[DFT-PBEsol] HfW2N in No. 129: elastic tensor component C33 = 520.5 GPa, elastic tensor component C44 = 129.5 GPa, ν_VRH = 0.285, polycrystalline P-wave velocity = 5.370 km/s, transverse acoustic velocity v_T in polycrystalline form = 2.944 km/s, Debye temperature from elastic constants = 408.6 K
[HSE12] NpH3 in No. 164, +3.6% biaxial strain in the (0001) plane (remark: doubtful: the result may have an error that comes from the set-up or the analysis): highest spin moment of any atom = 2.917 μ_B
[DFT-HSE06] Ba5N2SeS in No. 8: average volume per atom = 30.5 Å3/atom
[optB88-vdW] Sc4SSeTe4 in Cm: average volume per atom = 28.1 Å3/atom
[DFT-HSE06] Zr3SSe2Te3 in No. 156: computed bandgap = 0.00 eV
[DFT-PBEsol] CaPt2GeSi in No. 129: average volume per atom = 17.8 Å3/atom
[BEEF-vdW] Au5Ni4 in No. 12, no spin (remark: doubtful): DOS within ~0.4 eV of E_F = 1.570 states/eV per atom
[r2SCAN+D3(BJ)] Sn2S3Se in No. 156, +1% biaxial strain in the (0001) plane: cell length a = 3.737 Å, lattice parameter c = 23.89 Å, ρ = 4.741 g/cc, nearest-neighbor distance averaged over all atoms = 2.608 Å, min. S–1NN distance = 2.590 Å, first-shell S bond distance (max.) = 2.595 Å
[DFT-r2SCAN] Zr8In4GaSn3 in No. 139 (remark: doubtful): DOS within ~0.4 eV of E_F = 0.554 states/eV per atom
[DFT-PBEsol] YNiS3 in No. 62, -3% biaxial strain in the (001) plane: DOS within ~0.4 eV of E_F = 0.515 states/eV per atom, strain-induced change in total energy = 1.394 meV/atom, mean in-plane stress σ_∥ (positive = tensile) = -0.293 GPa
[HSE06+D3] C2N4O4Te3 in No. 15, -1.2% uniaxial strain along [010]: computed lowest direct bandgap = 1.303 eV, strain-induced change in total energy = 0.512 meV/atom, uniaxial stress σ (positive in tension) = -0.464 GPa
[DFT-r2SCAN] stannite Cu2ZnSiTe4 in I-42m, -1.5% uniaxial strain along [110]: strain-induced change in total energy = 1.470 meV/atom, uniaxial stress σ (positive in tension) = -1.153 GPa
[HSE12] YRh2B2C in I4/mmm: DOS within ~0.2 eV of E_F = 0.200 states/eV per atom
[DFT-r2SCAN] SrScS2 in Imma, P-1 order: enthalpy of formation = -2.16 eV atom⁻¹
[HSE06+D3] C30H18 in P21/c, at 4 GPa: cell length a = 8.949 Å, b = 13.86 Å, lattice parameter c = 6.220 Å, ρ = 1.659 g/cc, nearest-neighbor distance averaged over all atoms = 1.157 Å, min. C–1NN distance = 1.075 Å [experimental value: C30H18 (P21/c): a = 9.315, b = 14.983, c = 6.506 Å (single crystal, 100 K, single-crystal diffraction, on the paper's own axes)]
[vdW-DF3-opt2] Sc2TiCu in No. 123, -1% uniaxial strain along [001]: DOS within ~0.2 eV of E_F = 1.125 states/eV per atom, mean carrier speed at the Fermi energy = 2.501 10⁵ m/s, strain-induced change in total energy = 0.291 meV/atom, uniaxial stress σ (positive in tension) = -0.555 GPa